Simulation summary

| Crystal | Space group | System | Theory | Remark | Result | measured |
|---|---|---|---|---|---|---|
| orthorhombic ordered Ti0.5Hf0.5O2 | Cmmm | - | DFT (PBEsol) | without LO-TO splitting | highest phonon wavenumber at q = 0 (without LO–TO splitting) 800 cm-1 | - |
| NaAgB2H8 | P3m1 | - | DFT (PBEsol) | - | theoretical direct band gap 3.390 eV | - |
| hexagonal Ti3Co3SiGe2 | P-62c | - | DFT (PBEsol) | doubtful: it includes the strain energy of another functional's geometry | ΔE_f -0.7 eV/atom | - |
| monoclinic intermetallic Pt3Cd3Sn2 | Pm | +3% uniaxial strain along [001] | PET-OMAD-S (machine-learned potential) | - | volume per atom 19 A^3/atom | - |
| trigonal WAlN2 (tungsten aluminum nitride) | P3m1 | -1.2% biaxial strain in the (0001) plane | DFT (PBE) | - | D(E) averaged from about 0.2 eV below to about 0.2 eV above E_F 0.660 states/eV per atom; mean Fermi speed 2.455 10⁵ m/s | - |
| Ge | - | at 8 GPa | DFT (PBEsol) | - | bulk modulus 105 GPa | Ge (Fd-3m): bulk modulus 76 GPa (isotropic aggregate from single-crystal data) |
| orthorhombic TeSe | Imma | - | DFT (PBEsol) | - | D(E) averaged from about 0.4 eV below to about 0.4 eV above E_F 0.525 states/eV per atom | - |
| corundum-type In2O3 | R-3c | +1.2% biaxial strain in the (0001) plane | DFT (PBE) | doubtful | one-third of the trace of the high-frequency dielectric tensor 5.524; long-wavelength refractive index n_∞ averaged over polarisation directions 2.350 | unstrained In2O3 (Ia-3): electronic permittivity 4.08 (single crystal), refractive index 1.95 (at 1250 nm) |
| cubic NaLaSn2O6 (sodium lanthanum tin oxide) | Fm-3m | at 10 GPa | r²SCAN0 | - | theoretical direct band gap 5.537 eV | - |
| monoclinic WO3 | P21/c | +1.2% shear strain between [010] and [100] | DFT (PBEsol) | doubtful: the cells may differ in a second way, such as a distortion that only some of them made, so their differences needn't come from the stated change | mean nearest-neighbour (NN) spacing 1.810 Å; minimum first-shell distance around W 1.789 Å; longest W bond length in the first coordination shell 2.093 Å | - |
| NiBi2 | C2/m | -2.4% biaxial strain in the (001) plane | DFT (PBE) | - | D(E) averaged from about 0.2 eV below to about 0.2 eV above E_F 0.475 states/eV per atom; E_strain 7.530 meV atom⁻¹; mean in-plane stress σ_∥ (positive = tensile) -2.081 GPa | - |
| In2PAs | F-43m | - | PET-OMAD-S (machine-learned potential) | - | bulk modulus 59 GPa | - |
| trigonal ordered In0.5Al0.5As0.5Sb0.5 | P3m1 | +0.5% uniaxial strain along [11-20] | DFT (PBEsol) | - | volume per atom 29 A^3/atom | - |
| hexagonal ordered Ge0.5Si0.5C | P63mc | - | PET-OMat-S+D3(BJ) (machine-learned potential) | without LO-TO splitting | highest phonon wavenumber at q = 0 (without LO–TO splitting) 889 cm-1 | - |
| Cs2ClBr | P4/mmm | - | DFT (PBEsol) | - | volume per atom 36 A^3/atom | - |
| rhombohedral Ru2N (ruthenium nitride) | R-3m | - | DFT (r2SCAN) | - | volume per atom 11 A^3/atom | - |
| Fe2Co3Ni3 | P-4m2 | - | DFT (PBE) | - | net magnetization 1.5 μB/atom | - |
| rhombohedral CoAl2CrO6 (cobalt aluminum chromium oxide) | R3 | - | PBE+U | - | unit-cell edge length a 4.882 Å; cell parameter along the c axis 13.27 Å | - |
| rhombohedral RbKSn2O3 (rubidium potassium tin oxide) | R-3m | +1% biaxial strain in the (0001) plane | HSE06@PBE | - | theoretical direct band gap 1.673 eV | - |
| cubic ordered Cs0.5Li0.5TaO3 | Fm-3m | - | DFT (PBEsol) | - | G_Hill 121.6 GPa; Hill-averaged Young's modulus 303.6 GPa; Voigt-Reuss-Hill Poisson ratio ν_VRH 0.248; v_L (polycrystal) 6.900 km/s; transverse sound velocity v_t of the polycrystalline aggregate 3.992 km/s | - |
| rhombohedral intermetallic Li4CoZnIn2 | R3m | - | MACE-MPA-0 (machine-learned potential) | - | G_Hill 30.21 GPa; Hill-averaged Young's modulus 74.45 GPa; elastic stiffness c11 98.01 GPa; elastic stiffness c12 25.38 GPa; elastic stiffness c13 15.82 GPa; elastic stiffness c33 106.8 GPa | - |
| 8H-SiC | P63mc | -1.5% uniaxial strain along [11-20] | GFN1-xTB (tight binding) | - | volume per atom 11 A^3/atom | unstrained SiC (8-layer polytype, P63mc): volume 10.34 Å³/atom (diffraction) |
| K3NbO8 | I-42m | on the lattice of Rb3NbO8 | DFT-LDA | doubtful | hole eff. mass (directional harmonic avg.) 4.764 mₑ | - |
| columbite-type SnO2 | - | - | DFT (PBEsol) | - | mass per unit volume 6.970 g cm⁻³; mean nearest-neighbour (NN) spacing 2.043 Å; unit-cell edge length a 4.748 Å; b lattice parameter 5.757 Å; cell parameter along the c axis 5.254 Å; ⟨d_NN⟩ (Sn site, 7-fold coordination) 2.245 Å | a = 4.714, b = 5.727, c = 5.214 Å (powder, X-ray diffraction, on the paper's own axes); SnO2 (cassiterite, P42/mnm): density 7 g/cm³ (synthetic) |
| SnSiO4 | P2 | -1.5% uniaxial strain along [100] | DFT (PBEsol) | - | m_e* 0.47 mₑ | - |
| orthorhombic ordered In0.5Sc0.5N | Pna21 | - | DFT (PBEsol) | - | volume per atom 15 A^3/atom | - |
| tetragonal Ca4AsI5 | I4/mmm | - | PBE+D3(BJ) | - | mass per unit volume 3.699 g cm⁻³; mean nearest-neighbour (NN) spacing 2.997 Å; unit-cell edge length a 6.132 Å; cell parameter along the c axis 20.77 Å; average distance from the Ca site to the atoms in its nearest-neighbour shell 3.059 Å | - |
| monoclinic ordered Ge1.5Sn1.5N4 | Pm | -1% uniaxial strain along [001] | DFT (PBE) | - | E_strain 0.552 meV atom⁻¹; uniaxial normal stress (compression negative) -0.947 GPa | - |
| tetragonal NaBrF | I4/mmm | - | DFT (PBEsol) | without LO-TO splitting | highest phonon wavenumber at q = 0 (without LO–TO splitting) 344 cm-1 | - |
| tetragonal CaGa2ZrO6 (calcium gallium zirconium oxide) | I-42m | at 5 GPa | PET-OMAD-S (machine-learned potential) | - | volume per atom 10 A^3/atom | - |
| trigonal YIn3Ga2N6 (yttrium indium gallium nitride) | P3m1 | - | DFT (r2SCAN) | - | ΔE_f -0.3 eV/atom | - |
| trigonal CsCu3S2 (cesium copper sulfide) | P-3m1 | -3% uniaxial strain along [1-100] | WC | - | theoretical direct band gap 1.700 eV | - |